HSE gives a neutral S vacancy (site 1 of 3) in Gd3CuSnS7 [P63] (24-atom cell) a calculated maximum gap around the Fermi energy of 2.573 eV, a calculated energy separation between the highest filled and lowest empty states of 2.573 eV, a total magnetic moment per cell of 42 μB and a maximum local spin moment of 6.870 μB.

HSE predicts that GaIn7P6As2 [P3m1] has a calculated maximum gap around the Fermi energy of 0.702 eV and a calculated energy separation between the highest filled and lowest empty states of 0.702 eV.

r²SCAN gives ordered GaP0.5As0.5 [P3m1] a calculated maximum gap around the Fermi energy of 1.172 eV and a calculated energy separation between the highest filled and lowest empty states of 1.172 eV. Experiment gives GaP0.5As0.5 (alloy, F-43m) a band gap of 2.0 eV (300 K).

r2SCAN+rVV10 gives Ga3Cu3SiSe8 [P-4] a calculated maximum gap around the Fermi energy of 1.270 eV and a calculated energy separation between the highest filled and lowest empty states of 1.270 eV.

HSE gives ordered In0.2Al0.8P [Cm] a calculated maximum gap around the Fermi energy of 2.253 eV and a calculated energy separation between the highest filled and lowest empty states of 2.253 eV.

HISS predicts that P2Se [P21/m] has a calculated maximum gap around the Fermi energy of 0.806 eV and a calculated energy separation between the highest filled and lowest empty states of 0.806 eV.

SCAN gives a neutral Hf vacancy defect (Vac_{Hf}) in SnHfO4 [I-4m2] (30-atom cell) a calculated maximum gap around the Fermi energy of 2.468 eV and a calculated energy separation between the highest filled and lowest empty states of 0.000 eV.

HSE gives a neutral S interstitial in KTaS5 [P21/c] (56-atom cell) a calculated maximum gap around the Fermi energy of 2.284 eV and a calculated energy separation between the highest filled and lowest empty states of 2.284 eV.

HLE17 gives In incorporated on the Al sublattice (In_{Al}) (next to 1 As and 3 Sb) in Al4PAsSb2 [P3m1] (1 in 36) a calculated maximum gap around the Fermi energy of 0.853 eV and a calculated energy separation between the highest filled and lowest empty states of 0.853 eV.

AM05 predicts that a neutral S vacancy (site 2 of 2) in KNaLi2S2 [P4mm] (24-atom cell) has a calculated maximum gap around the Fermi energy of 1.733 eV and a calculated energy separation between the highest filled and lowest empty states of 0.606 eV.

WC predicts that Rb4TlF5 [I4] has a calculated maximum gap around the Fermi energy of 4.536 eV and a calculated energy separation between the highest filled and lowest empty states of 4.536 eV.

HSE gives O incorporated on the N sublattice (O_{N}) (next to 4 B) in AlBN2 [C222] (under +3% of biaxial strain in the (110) plane ({100} on the underlying cubic axes), 1 in 16) a calculated maximum gap around the Fermi energy of 3.359 eV and a calculated energy separation between the highest filled and lowest empty states of 0.000 eV.